DFT results

* Mn$_{6}$In$_{2}$CN (P4/mmm), biaxially strained by -1.5% in the (001) plane: PBE computed electronic band gap 0.0 eV
* ZrPtSe$_{4}$, 2D slab: PBE+SOC (remark: doubtful: the gap is so narrow that the bands may be crossed or inverted) computed electronic band gap 0.1 eV
* SnMgS$_{2}$ (P4mm): LDA computed electronic band gap 0.5 eV
* Sc$_{2}$AlN$_{3}$ (P$\bar{3}$m1), P3m1 chemical order, 33% hetero-pairs: PBE0 computed electronic band gap 2.0 eV
* hexagonal V3ReS8 (P-6m2), at 1.5 GPa: rev-vdW-DF2 computed electronic band gap 0.0 eV
* CoPdNi$_{2}$Ge$_{4}$ (Pm), [100] axis strained uniaxially by +1.5%: PBEsol computed electronic band gap 0.0 eV
* CaCd$_{2}$Sb$_{2}$ (P$\bar{3}$m1): PBEsol0 (remark: doubtful: the step to a band edge, which was taken from another method's bands, may not hold here) computed electronic band gap 1.2 eV
* PtSSe, 2D slab: HSE06@PBE computed electronic band gap 2.3 eV
* Na$_{2}$AgI$_{3}$ (P$\bar{3}$m1): GW (G₀W₀@LDA) computed electronic band gap 3.8 eV
* SrFeCO$_{2}$ (P4/mmm): PW91+U computed electronic band gap 0.0 eV
* BeO (F-43m), +0.8% biaxial strain in the (111) plane: r2SCAN computed electronic band gap 7.7 eV [experimental value: unstrained BeO (wurtzite, P63mc): band gap = 10.6 eV]
* Ti$_{3}$TaSi$_{8}$ (Cm): LDA computed electronic band gap 0.0 eV